According to HSE06, Hf2TaGe6 (space group C222, No. 21) has a calculated bandgap energy of 0.00 eV.

According to WC, Co3Cu3Sn2 (space group Amm2) has a calculated bandgap energy of 0.00 eV.

According to HSE06, BaMgAgGa (space group R3m) (+1.2% uniaxial strain along [0001]) has a calculated bandgap energy of 0.00 eV.

At the HSE06 level, Sr3Ga2O6 (space group R-3c, No. 167) shows a calculated bandgap energy of 3.93 eV.

Measurements on AlN (zinc blende, F-43m) at ambient pressure find a band gap of 5.34 eV (indirect). According to evGW0@r2SCAN, AlN (space group F-43m) (at 6 GPa) has a calculated bandgap energy of 5.30 eV.

According to r2SCAN-L, Y3Sb2Bi (space group P-3m1, No. 164) has a calculated bandgap energy of 0.00 eV.

Experimentally, unstrained SnO2 (P42/mnm) has a band gap of 3.6 eV (300 K, optical). According to evGW0@r2SCAN, SnO2 (space group I4/m, No. 87) (applied [100]–[001] shear of +3.38%) has a calculated bandgap energy of 4.07 eV.

According to HISS, Pu2Pt2Ge (space group P4/mbm, No. 127) (remark: not the ground state) has a calculated bandgap energy of 0.00 eV.

At the RS-DDH level, LiAgCrO4 (space group I-4, No. 82) (uniaxially strained by +3.6% along [001]) shows a calculated bandgap energy of 4.07 eV.

According to DD-RSH-CAM, H-type La2Si2O7 (uniaxially strained by -1.5% along [010]) has a calculated bandgap energy of 8.65 eV.

According to PBEsol+DMFT, Fe4PtPd (space group F-43m, No. 216) (uniaxially strained by +2% along [001], zero transverse strain) has a calculated bandgap energy of 0.00 eV.

According to r2SCAN, V5Co6Si (space group Cmmm, No. 65) has a calculated bandgap energy of 0.00 eV.

According to HSE06+D3, C4H9NO4Se (space group Pc) (at 4 GPa) has a calculated bandgap energy of 4.92 eV.

At the PBEsol level, In4Ga3P6Sb (space group R3m, No. 160) shows a calculated bandgap energy of 0.00 eV.

At the sX-LDA level, Ti2VS2Se4 (space group P3m1, No. 156) shows a calculated bandgap energy of 0.00 eV.

At the LDA level, Mn3Pd7 (space group C2/m, No. 12) (ferromagnetic) shows a calculated bandgap energy of 0.00 eV.

Experimentally, unstrained SnS (herzenbergite, Pnma) has a band gap of 1.1 eV (indirect). According to optB88-vdW, SnS (space group Imm2) (-1% uniaxial strain along [001]) has a calculated bandgap energy of 0.00 eV.

At the PBEsol level, YRh2P2 (space group P4/nmm) (+2% uniaxial strain along [001], other dimensions held) shows a calculated bandgap energy of 0.00 eV.

At the HSE03 level, WPd3Cu2 (space group P4/mmm) (+1% biaxial strain in the (001) plane) shows a calculated bandgap energy of 0.00 eV.

At the vdW-DF-cx level, MgIn2 (space group I4/mmm, No. 139) shows a calculated bandgap energy of 0.00 eV.

According to HSE06, Au3InSbBi (space group P2_1/m, No. 11) has a calculated bandgap energy of 0.00 eV.

At the HSE12 level, C6F4I2 (space group P21/c) (at 0.5 GPa) shows a calculated bandgap energy of 4.40 eV.

At the r2SCAN level, Y2ScAlO6 (space group C2/m, No. 12) shows a calculated bandgap energy of 4.84 eV.

According to PBEsol, Zr2NiS4 (space group Cm, No. 8) (uniaxially strained by -3% along [010]) has a calculated bandgap energy of 0.00 eV.